First-principles data

Calculations on MgCdHF₃ (Cmcm) with optB88-vdW yield a V/N of 13 Å^3/atom. Calculations on InN (F-43m) with PBE+D3(BJ)+SOC yield a V/N of 16 Å^3/atom. Experiment gives InN (P63mc) a volume of 15.39 Å³/atom (diffraction). Calculations on MnFeTiO5 (Cm) with PET-OMat-S (machine-learned potential) yield a V/N of 12 Å^3/atom. Calculations on BaPbO₂S (P4/mmm) with PET-OMat-S (machine-learned potential) yield a V/N of 21 Å^3/atom.